1. FeSi-type RuSi (space group No. 198), biaxial ε<sub>∥</sub> = -2%, (111) plane: HSE06 (remark: doubtful) calculated electronic band gap 0.6 eV [experimental value: unstrained RuSi (P213): band gap = 0.31 eV (activated resistivity)]
2. AlScN<sub>2</sub> (space group No. 12): HISS calculated electronic band gap 2.5 eV
3. WTi<sub>4</sub> (space group No. 12), lattice parameters set to WMo<sub>4</sub> values: HSE06 calculated electronic band gap 0.0 eV
4. BeCu<sub>2</sub>Cl<sub>4</sub> (space group No. 121), at a pressure of 8 GPa: r2SCAN calculated electronic band gap 3.0 eV
5. KAu (space group Fm-3m): LDA calculated electronic band gap 1.9 eV
6. Hg<sub>2</sub>Mn<sub>2</sub>S<sub>3</sub>Te (space group No. 6), lattice parameters set to Pb<sub>2</sub>Mn<sub>2</sub>S<sub>3</sub>Te values: HSEsol calculated electronic band gap 0.7 eV
7. Cu<sub>5</sub>Ge (space group No. 155), biaxial ε<sub>∥</sub> = +1.6%, (0001) plane: PBEsol calculated electronic band gap 0.0 eV
8. V<sub>2</sub>MoO<sub>8</sub> (space group No. 35): HSE12 calculated electronic band gap 2.6 eV
9. LaSc2H3At6 (space group Cm): DD-RSH-CAM calculated electronic band gap 3.1 eV
10. TaV<sub>5</sub>W<sub>2</sub> (space group No. 139): r2SCAN calculated electronic band gap 0.0 eV
11. In<sub>3</sub>Al<sub>2</sub>N<sub>3</sub>P<sub>2</sub> (space group No. 8): LDA calculated electronic band gap 0.0 eV
12. LiTiPdAl (space group F-43m), on the lattice of LiZrPdAl: PBEsol calculated electronic band gap 0.7 eV
13. HgIn<sub>2</sub>TeSe<sub>3</sub> (space group No. 8): HSE12 calculated electronic band gap 1.5 eV
14. Ba<sub>2</sub>ZrPbO<sub>6</sub> (space group No. 225), uniaxial strain ε = +1% along [111]: PBEsol0 calculated electronic band gap 4.5 eV
15. ZnCdS2 (space group P4/mmm): HSE06 (remark: doubtful) calculated electronic band gap 0.3 eV
16. Au<sub>2</sub>PdCuIn<sub>2</sub> (space group No. 5): LDA calculated electronic band gap 0.0 eV